First-principles data

We ran DFT (r2SCAN) on tetragonal Hf-Nb-Cu compound HfNbCu [P4/nmm] and found that its electron-phonon resistivity at 300 K is 26.3 μΩ cm.
When HP-Bi2O3 [P31c] (+1.6% biaxial strain in the (0001) plane, other dimensions held) is calculated with DFT (PBEsol), the softest optical mode frequency at q = 0 (negative if unstable) is 37.01 1/cm, the ⟨ε_∞⟩ is 7.426, the directionally averaged long-wavelength refractive index is 2.725 and the optical anisotropy Δn (n_e − n_o) is 0.035. Experimentally, unstrained Bi2O3 (monoclinic, P21/c) has a refractive index of 2.45 (at 589 nm, only one index listed).
When trigonal PtSeTe [P-3m1] (-0.75% [1-100] uniaxial strain) is calculated with rVV10, the V/N is 23.9 Å^3/atom.
When GaCl [C2/m] (+1.2% shear strain between [100] and [010]) is calculated with HSE06+D3, the avg. NN distance r_NN is 2.406 Å, the shortest Cl–neighbor distance in the first coordination shell is 2.406 Å and the largest Cl–ligand distance in the first coordination shell is 2.408 Å.
We ran MACE-MPA-0 (machine-learned potential) on monoclinic Ag2HgSiS3Te [Cm] (remark: without LO-TO splitting) and found that its highest optical phonon frequency at Γ is 443 1/cm.
When bromellite (beryllium oxide) (-2.25% [0001] uniaxial strain) is calculated with WC, the E_strain is 5.090 meV atom⁻¹ and the σ_uniaxial (tensile > 0) is -10.05 GPa.
When cubic Y3InN (yttrium indium nitride) [Pm-3m] is calculated with DFT (r2SCAN), the compression modulus is 92 GPa.
We ran rVV10 on trigonal NbMo3Se2Te6 [P3m1] and found that its elastic tensor component C13 is 13.96 GPa, its elastic tensor component C33 is 51.00 GPa, its elastic tensor component C44 is 13.20 GPa, its maximum site-projected spin moment is 0.317 Bohr magnetons and its Hill-averaged Poisson ratio is 0.248.
When trigonal lithium iodide [P-3m1] (+1% [1-100] uniaxial strain) is calculated with vdW-DF2 (remark: without LO-TO splitting), the highest optical phonon frequency at Γ is 275 1/cm. As measured, LiI (Fm-3m) has a highest zone-centre phonon of 144 cm⁻¹ (film, far-infrared transmission).
We ran SevenNet-l3i5 (machine-learned potential) on HfSiO4 [I41/amd] (-2% biaxial strain in the (110) plane) and found that its E_strain is 8.794 meV atom⁻¹ and its ⟨σ_∥⟩ (tension positive) is -6.455 GPa.
When cubic trimanganese silicide [Fm-3m] is calculated with DFT (r2SCAN) (remark: doubtful), the V/N is 10.8 Å^3/atom. Experimentally, it has a volume of 11.67 Å³/atom (diffraction).
We ran hybrid DFT (HSE06) on monoclinic LaBiO4 (lanthanum bismuth oxide) [C2/c] and found that its theoretical E_g is 2.67 eV.
When Al2SnSi3O11 [P1] is calculated with rVV10, the ρ_calc is 3.099 g/cm3, the avg. NN distance r_NN is 1.681 Å, the lattice constant a is 5.284 Å, the unit-cell parameter b is 5.312 Å, the c lattice constant is 9.517 Å and the mean Si–neighbor distance (4 nearest neighbors) is 1.644 Å.
We ran vdW-DF-cx on MnPtO4 [P-1] and found that its maximum site-projected spin moment is 2.747 Bohr magnetons.
We ran hybrid DFT (HSE06) on rhombohedral In3AlP4 (indium aluminum phosphide) [R3m] and found that its theoretical E_g is 1.83 eV. Experiment gives In3AlP4 (alloy, P63mc) a band gap of 2.05 eV (nanostructure, 300 K, cathodoluminescence).
We ran B1WC on AlNbO4 [F-43m] and found that its V/N is 23.3 Å^3/atom.
When trigonal Ru-Ni compound Ru2Ni [P-3m1] is calculated with DFT (PBEsol), the softest optical mode frequency at q = 0 (negative if unstable) is 111.5 1/cm, the phonon resistivity ρ_ph perpendicular to c at T = 300 K is 12.76 μΩ cm, the c-axis electron-phonon resistivity at 300 K is 19.84 μΩ cm, the λ_e-ph is 0.671 and the electron MFP at 300 K is 3.550 nm.
We ran DFT (PBEsol) on tetragonal Hf-Rh-Pt-Ga compound HfRhPtGa [I-4m2] and found that its softest optical mode frequency at q = 0 (negative if unstable) is 115.5 1/cm, its phonon resistivity ρ_ph perpendicular to c at T = 300 K is 36.84 μΩ cm, its c-axis electron-phonon resistivity at 300 K is 12.86 μΩ cm, its λ_e-ph is 0.116 and its electron MFP at 300 K is 21.50 nm.
We ran hybrid DFT (HSE06) on tetragonal BaPbGa2Al2Se8 [P422] and found that its theoretical E_g is 2.76 eV.
We ran DFT (PBEsol) on trigonal MoRuIrO6 (molybdenum ruthenium iridium oxide) [P3m1] (+1% biaxial strain in (0001), no Poisson relaxation) and found that its magnetic moment per atom is 0.21 μB/atom.
We ran MACE-MPA-0 (machine-learned potential) on rhombohedral Sr-Ni-Au-Zn compound SrNiAuZn [R3m] and found that its V/N is 22.4 Å^3/atom.
When rhombohedral MoW2N3 (molybdenum tungsten nitride) [R32] is calculated with AM05, the mean density of states in a window of roughly ±0.2 eV centred on E_F is 0.485 states/eV per atom.
When triclinic NiC2N2S2 [P-1] is calculated with DFT (LDA), the maximum site-projected spin moment is 1.204 Bohr magnetons. In experiments on NiC2N2S2 (C2/m), the ordered moment is 1.75 μB (for Ni, 1.5 K, neutron powder diffraction).
We ran hybrid DFT (HSE06) on tetragonal Pt-Cu compound Pt3Cu [P4/mmm] and found that its mean density of states in a window of roughly ±0.4 eV centred on E_F is 0.869 states/eV per atom.
When tetragonal LaAs2O4I [P4/mmm] is calculated with MACE-MPA-0 (machine-learned potential) (remark: without LO-TO splitting), the highest optical phonon frequency at Γ is 452 1/cm.
We ran DFT (r2SCAN) on tetragonal Ir-Rh-Pt compound IrRh2Pt [I-4m2] (remark: without LO-TO splitting) and found that its highest optical phonon frequency at Γ is 219 1/cm.
When Pt2NiCuAl2 [R3m] is calculated with DFT (PBEsol), the softest optical mode frequency at q = 0 (negative if unstable) is 59.03 1/cm.
We ran hybrid DFT (HSE06) on monoclinic K4H2ClBr [P2/m] (biaxially strained by -3% in the (001) plane) and found that its theoretical E_g^dir is 4.771 eV, its E_strain is 4.540 meV atom⁻¹ and its ⟨σ_∥⟩ (tension positive) is -0.871 GPa.
We ran hybrid DFT (HSE06) on rhombohedral Ni-Sn compound Ni5Sn [R32] and found that its E_form is 0.05 eV atom⁻¹.
We ran hybrid DFT (HSE06) on rhombohedral ZnSnCl6 (zinc tin chloride) [R-3] and found that its V/N is 23.7 Å^3/atom.
We ran DFT (r2SCAN) on trigonal W2ZrTiN4 (tungsten zirconium titanium nitride) [P3m1] and found that its ρ_calc is 11.22 g/cm3, its avg. NN distance r_NN is 2.132 Å, its lattice constant a is 2.946 Å, its c lattice constant is 11.09 Å and its mean W-site bond distance (CN = 6) is 2.162 Å.
We ran DFT (PBEsol) on trigonal Re3Se4Te2 [P-3m1] and found that its mean density of states in a window of roughly ±0.2 eV centred on E_F is 0.912 states/eV per atom.